When alpha-PbO2 (Pbcn) is calculated with GGA-PBEsol, the lattice parameter a is 5.066 angstrom, the b is 5.931 angstrom, the cell length c is 5.478 angstrom, the density is 9.652 g/cm³, the mean nearest-neighbour (NN) spacing is 2.144 angstrom and the shortest nearest-neighbor distance is 2.144 angstrom. As measured, it has a = 4.947, b = 5.951, c = 5.497 Å (diffraction, on the paper's own axes) and a density of 9.8 g/cm³ (α (columbite), X-ray).

We ran PBE+D3(BJ) on a neutral Ga vacancy in Ga2S2Te (I41md) (30-atom cell) and found that its net magnetic moment of the simulation cell (spin only) is 0.930 μB and its largest single-site spin moment (m_max) is 0.181 μB.

We ran GGA-PBEsol on the (110) face of L10 NiFe (7.1 Å slab) and found that its total magnetic moment per atom is 1.74 μB/atom.

When a nanosheet of Ga4Te2SeS is calculated with PBE+D3 (remark: doubtful), the conduction band minimum below the vacuum level is 4.04 eV.